Computed values

r2SCAN run on TiCrTe2 (titanium chromium telluride) [#164] (remark: doubtful: it includes the strain energy of another functional's geometry) finished: ΔE_f = -0.55 eV atom⁻¹
MACE-MPA-0 (machine-learned potential) run on Ta4Ru2N3 (tantalum ruthenium nitride) [#12] finished: softest optical mode frequency at q = 0 (negative if unstable) = 67.19 cm-1
PBE+SOC run on rocksalt ZrN finished: volume per atom = 12.2 Å^3/atom [experiment: volume = 11.99 Å³/atom (diffraction)]
PBEsol run on LiGe (lithium germanide) [#71] finished: electronic density of states near the Fermi level (within about 0.2 eV) = 0.179 states/eV per atom, mean carrier speed at the Fermi energy = 6.667 10⁵ m/s
RPBE run on VPtSe4 (vanadium platinum selenide) [#12] finished: electronic density of states near the Fermi level (within about 0.2 eV) = 0.412 states/eV per atom, spin polarization near the Fermi level = 62.27 %, maximum spin magnetic moment on a single atom = 1.403 μ_B
PBE run on ZnPdO2 [Pmna], -2% biaxial strain in the (010) plane finished: lattice parameter a = 5.267 Å, lattice parameter b = 4.425 Å, cell parameter along the c axis = 4.274 Å, ρ_calc = 6.794 g/cm3, mean nearest-neighbor separation = 2.023 Å, minimum distance from Zn to its nearest neighbors = 2.028 Å
vdW-DF-cx run on intermetallic LiPt6Pd [#123], -3% axial strain along [001] at fixed cross-section finished: computed VBM–CBM gap = 0.00 eV
GLLB-SC run on ordered In0.5Ga1.5O3 [#146], (0001) plane strained biaxially by -1.2% finished: computed VBM–CBM gap = 4.35 eV [experiment: In0.5Ga1.5O3 (alloy, monoclinic beta-Ga2O3 type (dominant), C2/m): band gap = 4.55 eV (film)]
PBEsol run on ordered Mg0.25Zn0.75O [#8], uniaxially strained by -1% along [001] finished: effective mass of electrons = 0.20 m₀
PET-MAD-S 1.6 (machine-learned potential) run on TiW2VSi4 (titanium tungsten vanadium silicide) [#25] (remark: doubtful: it relaxed to a cell whose proportions differ from the given one's by over 8%) finished: softest optical mode frequency at q = 0 (negative if unstable) = 77.65 cm-1
PBE run on Ga2PBi [R3m], -3% uniaxial strain along [0001], other dimensions held finished: electronic density of states near the Fermi level (within about 0.2 eV) = 0.142 states/eV per atom, strain energy per atom = 7.806 meV per atom, uniaxial stress σ (positive in tension) = -3.062 GPa
AM05 run on ordered AlP0.5Sb0.5 [#160], (0001) plane strained biaxially by +1% finished: softest optical mode frequency at q = 0 (negative if unstable) = 72.71 cm-1
SevenNet-l3i5 (machine-learned potential) run on NdAlGe (neodymium aluminum germanide) [#109], (001) plane strained biaxially by +2.4% finished: strain energy per atom = 9.218 meV per atom, half-trace of the in-plane stress tensor (compression negative) = 2.713 GPa
AM05 run on cubic CrN (remark: not the ground state) finished: mean carrier speed at the Fermi energy = 2.185 10⁵ m/s, spin polarization near the Fermi level = 66.74 %, maximum spin magnetic moment on a single atom = 2.065 μ_B [experiment: ordered moment = 2.4 μB (for Cr, in the orthorhombic phase below the Néel point, by neutron diffraction)]
LDA run on CuGaSe2 (copper gallium selenide) [#31], (100) plane strained biaxially by +2% finished: volume per atom = 21.6 Å^3/atom [experiment: unstrained CuGaSe2 (I-42d): volume = 21.76 Å³/atom (293 K, diffraction)]
PBEsol run on InGaAlP3 (indium gallium aluminum phosphide) [#156], (0001) plane strained biaxially by -2% finished: (0001) out-of-plane strain = 1.108 %